InNb<sub>2</sub>TiB<sub>4</sub> in P-6m2 by DFT (PBE) → compression modulus 200 GPa
AuTlS<sub>2</sub> in P2<sub>1</sub>/c by r2SCAN+rVV10 → compression modulus 30 GPa
NiB<sub>2</sub>S<sub>2</sub> in P-6m2, spin-paired calculation by DFT (PBE) → compression modulus 141 GPa
BeRe<sub>2</sub>Si<sub>3</sub> in I4<sub>1</sub>md by DFT (r2SCAN) → compression modulus 253 GPa
Re<sub>4</sub>P in P6<sub>3</sub>/mmc by DFT (PBE) → compression modulus 327 GPa
SnTa<sub>5</sub>HfSb in Pmm2 by DFT (r2SCAN) → compression modulus 179 GPa
SrLiTeF in P4/nmm by DFT (r2SCAN) → compression modulus 42 GPa
BeMoB in P-6m2 by DFT (r2SCAN) → compression modulus 263 GPa
BiPd<sub>4</sub>Sb<sub>12</sub> in Im-3 by DFT (r2SCAN) → compression modulus 79 GPa
BaCuSi2O6 in I4/mmm by r2SCAN+rVV10 → compression modulus 90 GPa
monoclinic Li2ZrO3 in C2/c by DFT (PBE) → compression modulus 99 GPa
PrNi4Ge (praseodymium nickel germanide) in Cmmm by DFT (PBE) → compression modulus 136 GPa
VMn<sub>2</sub>Si in Fm-3m by DFT (r2SCAN) → compression modulus 255 GPa
Bi<sub>3</sub>EuO<sub>4</sub>Cl<sub>3</sub> in I4mm by r2SCAN+rVV10 → compression modulus 65 GPa
Dy<sub>4</sub>O<sub>7</sub>BCl in P2<sub>1</sub>/c by r2SCAN+rVV10 → compression modulus 131 GPa
LuOs3Be2 in P6/mmm, no spin by DFT (r2SCAN) → compression modulus 215 GPa
HgCu<sub>2</sub>S<sub>2</sub> in P2<sub>1</sub>/c by DFT (r2SCAN) → compression modulus 78 GPa
Mg<sub>3</sub>Nd in R-3m by DFT (PBE) → compression modulus 37 GPa
FeSeS in Pca2<sub>1</sub> by DFT (r2SCAN) → compression modulus 138 GPa
Mg<sub>3</sub>Ca in Pm-3m, spin-paired calculation by DFT (PBE) → compression modulus 29 GPa
L12 Ni<sub>3</sub>Ge by DFT (r2SCAN) → compression modulus 215 GPa
Eu2Si in Pnma by DFT (r2SCAN) → compression modulus 33 GPa
NaNO<sub>3</sub> in P6<sub>3</sub>/m by DFT (r2SCAN) → compression modulus 16 GPa [experimental value: NaNO3 (R-3c): bulk modulus 26.7 GPa]
InAu<sub>3</sub> in Pmmn by DFT (r2SCAN) → compression modulus 116 GPa
Al<sub>2</sub>Ca<sub>3</sub>As<sub>4</sub> in C2/c by DFT (r2SCAN) → compression modulus 55 GPa
NaOH in Pbcm by r2SCAN+rVV10 → compression modulus 46 GPa
BiAgSr in P6<sub>3</sub>/mmc by DFT (r2SCAN) → compression modulus 41 GPa
Pd<sub>3</sub>YS<sub>4</sub> in Pm-3n, spin-paired calculation by DFT (r2SCAN) → compression modulus 116 GPa
HT-LiCoO2 by r2SCAN+rVV10 → compression modulus 169 GPa [experimental value: bulk modulus 149 GPa (powder, high-pressure X-ray diffraction)]
Ti<sub>3</sub>O<sub>4</sub> in P2<sub>1</sub>/m by DFT (PBE) → compression modulus 244 GPa
CrPd<sub>3</sub>S<sub>4</sub> in P4<sub>2</sub>/m by DFT (r2SCAN) → compression modulus 108 GPa
Nb<sub>3</sub>Na<sub>2</sub>B<sub>10</sub> in R-3m by DFT (PBE) → compression modulus 150 GPa